formula & symmetry & experiment & theory & ΔEf [eV atom⁻¹] \\
\hline
hafnium oxide Hf₈O₁₅ & Imm2 & - & r2SCAN & -3.63 \\
AlSiP & Pmn2₁ & - & r²SCAN+rVV10 & -0.43 \\
scandium tantalum sulfide ScTa₂S₆ & P-31m & - & r²SCAN+rVV10 & -1.32 \\
In-Bi compound In₅Bi₃ & I4/mcm & - & r²SCAN+rVV10 & 0.02 \\
Cr₂AlGa₂La₃O₁₂ & I4₁/acd & - & r2SCAN & -2.99 \\
wollastonite (CaSiO₃) & P-1 & formation enthalpy -1635 kJ/mol (298 K, Kubaschewski's thermochemical tables) & r2SCAN & -3.28 \\
Er2O2(SO4) & C2/c & - & r2SCAN & -2.98 \\
HgGa2Te2 & P-6m2 & - & r2SCAN & -0.32 \\
Ba2Pr7P6 & R-3m & - & r²SCAN+rVV10 & -1.40 \\
LiBa3Nb2O5(BO3)2F & Amm2 & - & r2SCAN & -3.06 \\
lanthanum germanide La₄Ge₃ & I-43d & - & r2SCAN & -0.98 \\
Cu-In compound Cu₃In₇ & Im-3m & - & r2SCAN & 0.00 \\
titanium vanadium oxide TiV₂O₇ & P1 & - & r²SCAN+U & -2.56 \\
potassium barium bismuth oxide K₄Ba₃Bi₇O₂₁ & P4/mmm & - & r²SCAN+rVV10 & -1.68 \\
BeB₂C₄ & Cm & - & HSE06 & 0.01 \\
lithium uranium fluoride Li₃UF₆ & P4/nmm & - & r²SCAN+U & -3.44 \\